Computed values

Crystal & Symmetry & Case & Method & Remark & Result & lab value \\
\hline
In$_{3}$RhGa$_{2}$ & Immm, orthorhombic & - & HSE06 & without LO-TO splitting & maximum zone-center phonon frequency (no LO-TO splitting) 198 cm⁻¹ & - \\
antifluorite Mg$_{2}$Si & - & -3.6% uniaxial strain along [001] & SCAN & - & mean atomic volume 21 Å³/atom & unstrained Mg2Si (Fm-3m): volume = 21.34 Å³/atom (diffraction) \\
zincblende AlAs & F$\bar{4}$3m, cubic & -0.75% biaxial strain in the (110) plane & r²SCAN & - & calculated smallest valence-to-conduction band gap at the same k-point 2.672 eV & unstrained AlAs (cubic, F-43m): smallest direct gap = 2.95 eV \\
Ag$_{2}$SO$_{2}$ & Fdd2, orthorhombic & - & r²SCAN & - & average nearest-neighbor distance around S (CN = 2) 2.298 angstrom & - \\
Ga$_{5}$B$_{3}$As$_{8}$ & R3m, rhombohedral & - & LDA & - & calculated bandgap energy 0.3 eV & - \\
Mn$_{2}$IrGe & P4/mmm, tetragonal & - & HSE06 & - & heat of formation -0.3 eV atom⁻¹ & - \\
Hf$_{3}$SnO$_{8}$ & P2, monoclinic & - & Hartree-Fock & - & calculated bandgap energy 14.4 eV & - \\
MgB$_{2}$C$_{2}$ & Pnnm, orthorhombic & - & HSE06 & - & mean atomic volume 9 Å³/atom & - \\